PET-OMat-S (machine-learned potential) predicts that η-TiNi₃ (space group P6₃/mmc, #194) has a cell volume per atom of 11.7 A^3/atom. Experimentally, it has a volume of 11.67 Å³/atom (diffraction).
r²SCAN+rVV10 gives SnGeF4 (space group C2221) a cell volume per atom of 16.4 A^3/atom.
EAM (force field) gives tetragonal zirconium trialuminide a cell volume per atom of 18.5 A^3/atom. When it is measured, the volume is 17.34 Å³/atom (diffraction).
r2SCAN predicts that ordered Sc₀.₅In₀.₅N (space group R3̄m, #166) has a cell volume per atom of 12.0 A^3/atom.
MACE-MPA-0 (machine-learned potential) gives In₄Ga₂Al₂SbAs₇ (space group Amm2, #38) a cell volume per atom of 27.2 A^3/atom.
SevenNet-l3i5 (machine-learned potential) predicts that δ′-Ti2N (space group I41/amd) has a cell volume per atom of 12.8 A^3/atom. Measurements on it find a volume of 12.58 Å³/atom (diffraction).
PET-OMAD-S (machine-learned potential) gives the lanthanum copper silicide LaCu₂Si₂ (space group I4/mmm, #139) a cell volume per atom of 16.5 A^3/atom.
LDA gives ordered Sn₀.₂₅Ge₀.₇₅ (space group R3m, #160) a cell volume per atom of 25.6 A^3/atom.
PBE predicts that tetragonal gamma-lithium aluminate has a cell volume per atom of 10.7 A^3/atom. Measurements on LiAlO2 (P41212) find a volume of 10.52 Å³/atom (diffraction).
MACE-MPA-0 (machine-learned potential) gives the nickel zinc selenide NiZnSe₂ (space group R3̄m, #166) a cell volume per atom of 17.6 A^3/atom.
rev-vdW-DF2 gives the tungsten chromium oxide WCrO₆ (space group P4/n, #85) a cell volume per atom of 12.9 A^3/atom.
MACE-MPA-0 (machine-learned potential) predicts that PtSeS (space group P2₁/c, #14) (remark: doubtful: it relaxed to a cell whose proportions differ from the given one's by over 8%) has a cell volume per atom of 25.4 A^3/atom.
MACE-MPA-0 (machine-learned potential) gives the lutetium aluminum gallium oxide Lu₂AlGaO₆ (space group R3, #146) a cell volume per atom of 11.5 A^3/atom.
PET-OMat-S (machine-learned potential) gives ordered PbS₀.₅Se₀.₅ (space group P3m1, #156) a cell volume per atom of 35.2 A^3/atom.
PET-OMat-S+D3(BJ) (machine-learned potential) gives SeS5 (space group C2) a cell volume per atom of 23.5 A^3/atom.
PBE+D3(BJ) predicts that ordered GaTe₀.₅Se₀.₅ (space group P3m1, #156) has a cell volume per atom of 27.1 A^3/atom.
PET-OMat-S (machine-learned potential) predicts that the chromium titanium hafnium nitride CrTiHfN₃ (space group I4mm, #107) has a cell volume per atom of 10.2 A^3/atom.
r²SCAN+rVV10 predicts that PdNiGeSi (space group P21/m) has a cell volume per atom of 14.0 A^3/atom.
PBEsol gives the barium strontium hafnium oxide BaSrHf₂O₆ (space group Cmmm, #65) a cell volume per atom of 14.1 A^3/atom.
PBE gives the scandium vanadium carbide ScVC₂ (space group R3̄m, #166) a cell volume per atom of 10.5 A^3/atom.
CHGNet 0.3.0 (machine-learned potential) gives face-centered cubic copper a cell volume per atom of 11.8 A^3/atom. Experimentally, it has a volume of 11.83 Å³/atom (diffraction).
PBEsol predicts that the Co-Rh-Ag-Cu compound Co₃RhAg₂Cu₂ (space group P1, #1) has a cell volume per atom of 12.7 A^3/atom.
PBEsol gives Si₃GeSn₂ (space group Imm2, #44) a cell volume per atom of 24.9 A^3/atom.
LAK gives rocksalt lead selenide a cell volume per atom of 31.4 A^3/atom. As measured, it has a volume of 28.67 Å³/atom (298 K, diffraction).
MACE-MPA-0 (machine-learned potential) gives the Ir-Al compound IrAl (space group R3̄m, #166) a cell volume per atom of 13.6 A^3/atom.
RPBE gives the scandium tantalum niobium oxide Sc₂TaNbO₈ (space group P2, #3) a cell volume per atom of 12.2 A^3/atom.
PET-MAD-S 1.6 (machine-learned potential) predicts that the sodium aluminum silicide NaAlSi (space group P4/nmm, #129) has a cell volume per atom of 20.6 A^3/atom. In experiments on it, the volume is 21.03 Å³/atom (diffraction).
r2SCAN predicts that H₄NBr phase IV has a cell volume per atom of 10.7 A^3/atom. As measured, H4NBr (P-43m) has a volume of 10.67 Å³/atom (diffraction).
SevenNet-l3i5 (machine-learned potential) predicts that WC-type MoN (space group P-6m2) has a cell volume per atom of 10.3 A^3/atom. In experiments on MoN (P63mc), the volume is 10.01 Å³/atom (diffraction).
PBE predicts that barringerite (diiron phosphide) has a cell volume per atom of 11.1 A^3/atom. Experimentally, Fe2P (P-62m) has a volume of 11.46 Å³/atom (diffraction).
PBE gives IrTe₂ (iridium ditelluride) (space group P3̄m1, #164) a cell volume per atom of 25.4 A^3/atom. In experiments on IrTe2 (C2), the volume is 23.77 Å³/atom (100 K, diffraction).
PET-OMat-S (machine-learned potential) predicts that the manganese vanadium oxide MnVO₄ (space group Cmmm, #65) has a cell volume per atom of 10.0 A^3/atom.